Calculations on the (010) surface of Ba2GeSi (space group Amm2) (5.0 Å film) with DFT (PBEsol) yield a work function of 2.29 eV. Calculations on Se substituting for Br in a sheet of MoAsBr (1 in 12) with DFT (PBEsol) (remark: doubtful) yield a work function of 5.83 eV. With DFT (r2SCAN), we obtain for the (110) facet of AlNiRuTi (space group P4mm) (d_slab = 10.7 Å) a work function of 4.56 eV. With DFT (PBEsol), we obtain for the (100) surface of D022 VAl3 (space group I4/mmm) (3.8 Å film) a work function of 4.44 eV. With DFT (LDA), we obtain for the (110) surface of Fe2CoNi (space group P4/mmm) (4.0 Å film) (remark: doubtful: the cells may differ in a second way, such as a distortion that only some of them made, so their differences needn't come from the stated change) a work function of 5.18 eV. With DFT (LDA), we obtain for the (110) facet of B1 ZrC (d_slab = 8.3 Å) a work function of 3.83 eV. In the lab, ZrC (Fm-3m) shows a work function of 3.8 eV. Calculations on the (110) surface of Ag (space group Fm-3m) (8.8 Å film) with DFT (PBEsol) yield a work function of 4.28 eV. In the lab, it shows a work function of 4.1 eV ((110) face, recommended value from a review of measurements). With RPBE, we obtain for a (101)-oriented slab of Mn2BaP2 (thickness: approx. 7 Å) a work function of 3.75 eV. Calculations on the (010) facet of NiPtGeSi (space group P21/m) (d_slab = 7.2 Å) with PW91 yield a work function of 4.75 eV. Calculations on an isolated sheet of C with DFT (r2SCAN) yield a work function of 4.28 eV. Calculations on a (010)-oriented slab of TiTaSi2 (around 10 Å in thickness, indices relative to the ordered structure's axes, outermost Ta exchanged for V) with DFT (LDA) yield a work function of 4.45 eV. With DFT (PBEsol), we obtain for the (100) facet of collapsed tetragonal Fe2CaAs2 (d_slab = 3.9 Å) (remark: doubtful) a work function of 4.34 eV. In experiments on Fe2CaAs2 (122-type iron arsenide, I4/mmm), the work function is 2.7 eV ((001) face, photoemission spectroscopy). With PBE+D3(BJ), we obtain for an isolated sheet of Sn2WNbS8 (space group Cm) (layer count 2) (remark: doubtful) a work function of 5.66 eV. With DFT (PBEsol), we obtain for the (001) surface of C54 TiSi2 (space group Fddd) (10.6 Å film) a work function of 3.75 eV. As measured, TiSi2 (Fddd) has a work function of 4 eV. With DFT (PBEsol), we obtain for the (11-20) facet of AlAg (space group R-3m) (d_slab = 4.4 Å) a work function of 4.54 eV. Calculations on the (110) facet of zinc-blende TaC (d_slab = 13.6 Å) with DFT (r2SCAN) yield a work function of 4.09 eV. As measured, TaC (Fm-3m) has a work function of 3.8 eV. Calculations on the (10-10) surface of WMo2 (space group P-3m1) (3.8 Å film) with DFT (r2SCAN) yield a work function of 4.04 eV. With DFT (r2SCAN), we obtain for the (110) facet of Ti2SiGe (space group P2/m) (d_slab = 4.5 Å) a work function of 4.61 eV. With PW91, we obtain for the (11-20) facet of WC-type ZrS (d_slab = 8.6 Å) a work function of 3.11 eV. Calculations on the (010) facet of CSi4 (space group C2/m) (d_slab = 7.0 Å) with DFT (PBE) yield a work function of 4.49 eV. With DFT (PBE), we obtain for a (100)-oriented slab of MoW4 (approximately 13 Å thick, {211} in cubic notation, with cobalt replacing the outermost tungsten) a work function of 4.84 eV. With DFT (r2SCAN), we obtain for the (001) surface of MgPt2Al (space group P21) (10.0 Å film) a work function of 4.02 eV. With DFT (PBEsol), we obtain for the (0001) facet of hcp Rh (d_slab = 4.3 Å) a work function of 5.28 eV. Measurements on Rh (fcc, Fm-3m) find a work function of 4.8 eV (photoelectric). With PBE+D3(BJ), we obtain for an isolated sheet of SnHfSe4 (space group P2/m) (1 monolayer) a work function of 5.80 eV.